{"compound": "trigonal HfZr₂S₆", "space_group": "P3̄m1", "system": "sheared by +1.5% between the [11̄00] and [112̄0] axes", "method": "r²SCAN+D3(BJ)", "hole eff. mass (directional harmonic avg.) [m0]": 0.785, "E_strain [meV atom⁻¹]": 0.936, "shear stress σ_s [GPa]": 0.892}
{"compound": "trigonal Hf₃NbFe₈", "space_group": "P3m1", "system": "uniaxial strain ε = -1.6% along [0001]", "method": "SevenNet-l3i5 (machine-learned potential)", "V/N [Å³/atom]": 13.9}
{"compound": "orthorhombic Al₃PAs₂", "space_group": "Imm2", "method": "PET-OMat-S (machine-learned potential)", "formation enthalpy [eV per atom]": -0.53}
{"compound": "Sr4MoFe3O12", "space_group": "P4/mmm", "method": "DFT (PBEsol)", "density of states within about 0.4 eV of the Fermi energy [states/eV per atom]": 0.300, "spin polarisation of the electronic states near the Fermi level [%]": -33.60, "maximum atom-resolved spin moment [μ_B]": 3.107}
{"compound": "rhombohedral ZrVCSi", "space_group": "R3m", "method": "AM05", "remark": "doubtful: it includes the strain energy of another functional's geometry", "formation enthalpy [eV per atom]": -0.52}
{"compound": "hexagonal ordered Ta₀.₅Nb₀.₅P", "space_group": "P6̄m2", "method": "DFT (PBE)", "crystallographic density D_x [g cm⁻³]": 8.729, "mean nearest-neighbour distance [angstrom]": 2.543, "unit cell dimension a [angstrom]": 3.324, "c-axis length [angstrom]": 13.35, "average of the 6 shortest interatomic distances from the P site [angstrom]": 2.543}
{"compound": "Ag3Sb", "space_group": "P-6m2", "system": "+2% biaxial strain in the (0001) plane", "measured": "unstrained Ag3Sb (Pmm2): volume = 18.69 Å³/atom (diffraction)", "method": "DFT (PBEsol)", "V/N [Å³/atom]": 19.6}
{"compound": "rhombohedral As₂STe₂", "space_group": "R3m", "method": "PBEsol+D3(BJ)", "calculated minimum vertical band gap [eV]": 0.271}
{"compound": "monoclinic WSSe", "space_group": "Cm", "method": "GFN1-xTB (tight binding)", "remark": "doubtful", "effective mass of electrons [m0]": 0.88}
{"compound": "hexagonal TaWS₂Se₂", "space_group": "P6̄m2", "system": "uniaxial strain ε = +1.6% along [112̄0]", "method": "r2SCAN meta-GGA", "calculated E_gap [eV]": 0.00}
{"compound": "Ti4CoAlN2", "space_group": "P-6m2", "system": "-3% uniaxial strain along [0001]", "method": "DFT (PBEsol)", "density of states within about 0.2 eV of the Fermi energy [states/eV per atom]": 0.678, "E_strain [meV atom⁻¹]": 9.983, "σ_uniaxial (tensile > 0) [GPa]": -8.722}
{"compound": "Ag5AuSn2", "space_group": "Amm2", "method": "SevenNet-0 (machine-learned potential)", "isotropic shear modulus μ (Hill approximation) [GPa]": 9.07, "VRH Young's modulus [GPa]": 26.13, "Poisson's ratio from the Hill-averaged bulk and shear moduli": 0.441, "aggregate compressional wave velocity V_P [km s⁻¹]": 2.886, "polycrystalline shear wave velocity [km s⁻¹]": 0.938, "Debye temperature from elastic constants [K]": 117.9}
{"compound": "Ti3NbIrCu5", "space_group": "Amm2", "system": "at 8 GPa", "method": "r2SCAN meta-GGA", "unit cell dimension a [angstrom]": 4.376, "lattice constant b [angstrom]": 4.367, "c-axis length [angstrom]": 14.03, "crystallographic density D_x [g cm⁻³]": 9.247, "mean nearest-neighbour distance [angstrom]": 2.552, "average of the 14 shortest interatomic distances from the Nb site [angstrom]": 2.803}
{"compound": "tetragonal Fe₂CoMn", "space_group": "P4/mmm", "method": "DFT-LDA", "calculated E_gap [eV]": 0.00}
{"compound": "rhombohedral LiBiO₃ (lithium bismuthate)", "space_group": "R3̄c", "system": "under 7.5 GPa pressure", "method": "DFT (PBEsol)", "V/N [Å³/atom]": 11.3}
{"compound": "orthorhombic SrPbO₃ (strontium metaplumbate)", "space_group": "Imma", "method": "SevenNet-0 (machine-learned potential)", "remark": "without LO-TO splitting", "ω_max(Γ) [cm-1]": 567}